Calculated properties

At the r2SCAN+D3(BJ) level, a bromine dopant on a selenium site (site 5 of 7) in Hf₃ZrSe₇Te [P3m1] (1 of 21 replaced) shows a lattice constant a of 3.766 Å, a lattice constant c of 25.21 Å, a mean distance from the doped site to its 3 nearest neighbours of 2.827 Å and a change in volume per atom of -0.072 %.
According to MS-B86bl, TaWMoSi₆ [I4mm] has a density of states within about 0.2 eV of the Fermi level of 0.192 states/eV per atom.
According to vdW-DF2, a Cd₂ZnS₂Te(11-20) slab [P3m1] (4.1 Å slab) has an ionization potential of 6.08 eV.
According to GGA-PBEsol, Cd₆Te₃S₂Se [Cm] has a mean electron mass of 0.07 electron masses.
When Sr2Mn2O5 (Pbam) is measured, the ordered moment is 3.44 μB (for Mn, 20 K, neutron powder diffraction). At the GGA-PBEsol level, Sr₂Mn₂O₅ [Pbam] (remark: not the ground state) shows a density of states within about 0.4 eV of the Fermi level of 0.091 states/eV per atom, a spin polarisation near the Fermi level of 43.42 % and a largest spin moment on one atom of 3.191 μB.
At the N12-SX level, a BeAg₂SnSe₄(100) slab [I-4] (8.8 Å slab) shows a computed smallest direct gap of 1.734 eV.
According to GGA-PBEsol, an arsenic dopant on a selenium site in Cu₂CdSnS₂Se₂ [Fmm2] (1 of 8 replaced) has a substitution energy of 1.03 eV.
At the GGA-PBEsol level, VMo₄GeSi₂ [I4/mcm] shows a volume of 14.0 Å³ per atom.
At the AM05 level, a neutral vacant magnesium site (10-fold site) in SrMg₅Zn₂ [Immm] (supercell of 24 atoms) shows a density of states within about 0.4 eV of the Fermi level of 0.504 states/eV per atom.
At the DFT-LDA level, TiCo₇ [Fm-3m] shows a density of states within about 0.4 eV of the Fermi level of 1.401 states/eV per atom, a spin polarisation near the Fermi level of -32.40 % and a largest spin moment on one atom of 1.364 μB.
According to r2SCAN-L, B19 TiPt [Pmma] (remark: doubtful: it includes the strain energy of another functional's geometry) has an energy of formation of -0.90 eV per atom.
At the r²SCAN level, a neutral vacant nitrogen site in In₄NPAs₂ [P-42m] (32-site supercell, all Δμ = 0 relative to the elemental phases) shows a defect formation energy of 1.20 eV.
At the HISS level, InGaSe2 [P-6m2] shows a computed widest gap near the Fermi level of 1.588 eV and a computed gap between filled and empty levels of 1.588 eV.
According to r²SCAN, a neutral Pd vacancy in Sc4Pd2AuAg [R-3m] (32-atom cell) has a mean outward shift of the defect site's first shell of neighbours of -0.006 Å and a largest shift of a host atom of 0.035 Å.
At the HSE level, the (110) surface of VNi2Zn [P4/mmm] (5.4 Å film) (remark: doubtful: it includes the strain energy of another functional's geometry) shows a surface energy of 2.22 J/m².
According to r2SCAN+D3(BJ), a nanosheet of ZrSn₂Se₆ [P-31m] (2 monolayers) has an ionization potential of 6.37 eV.
At the HSE level, a film with its surfaces parallel to the (001) planes of WPd₄ (around 8 angstroms thick, outermost palladium swapped out for nickel) shows a density of states within about 0.2 eV of the Fermi level of 0.550 states/eV per atom.
According to rVV10, a neutral nitrogen interstitial in ZrI₃ (zirconium triiodide) [P-31m] (supercell of 24 atoms) has a computed gap between filled and empty levels of 0.198 eV.
According to TM, Pb substituting for Ca in SrCaInN [Cmcm] (1 in 8) (remark: doubtful: it includes the strain energy of another functional's geometry) has a substitution energy of 1.31 eV.
At the r²SCAN level, a CsMgTlCl₆(11-20) slab [P312] (6.6 Å slab) shows an ionization potential of 7.44 eV.
At the MACE-MPA-0 (machine-learned potential) level, Hg₂GePbP₄ [I-4] shows an energy of formation of 0.16 eV per atom.
At the r2SCAN+D3(BJ) level, a neutral vacant tellurium site (site 2 of 2) in ordered WS₁.₅Te₀.₅ [P3m1] (supercell of 36 atoms) shows a computed gap between filled and empty levels of 0.020 eV.
At the DFT-LDA level, a nanosheet of Mo₄S₅Se₂Te [Pm] (1L nanosheet) (remark: doubtful) shows a hole mass (harmonic mean over directions) of 0.642 m_e.
At the r²SCAN level, VRh [P4/mmm] shows a density of states within about 0.4 eV of the Fermi level of 1.049 states/eV per atom.